PET-MAD-S 1.6 (machine-learned potential) gives CuRu2P2I2 in F-43m, #216 (+1% uniaxial strain along [111]) an atomic volume of 22.1 Å^3/atom.
MACE-MPA-0 (machine-learned potential) predicts that Pt2NiGe2 in Amm2 (+1% uniaxial strain along [100]) has an atomic volume of 15.4 Å^3/atom.
DFT (PBEsol) gives Ti3MoAl8 in Imm2, #44 (+1.5% biaxial strain in the (001) plane) an atomic volume of 15.6 Å^3/atom.
PET-OMat-S (machine-learned potential) gives copper zinc tin sulphide in I-4, #82 (+3% biaxial strain in the (001) plane) an atomic volume of 20.8 Å^3/atom. Experimentally, unstrained Cu2ZnSnS4 (I-4) has a volume of 20.02 Å³/atom (293 K, diffraction).
SevenNet-0 (machine-learned potential) gives ordered Sn0.25Ge0.75Se0.25Te0.75 in Cm, #8 (-2% biaxial strain in the (001) plane) an atomic volume of 28.0 Å^3/atom.
EAM (force field) gives Co2Au in P6_3/mmc, #194 (at 6 GPa) an atomic volume of 12.7 Å^3/atom.
DFT (PBE) predicts that ordered W0.5Mo0.5S3 in P4mm, #99 has an atomic volume of 29.5 Å^3/atom.
revPBE gives BCT-zinc monoxide an atomic volume of 13.1 Å^3/atom. As measured, ZnO (P63mc) has a volume of 11.90 Å³/atom (298 K, diffraction).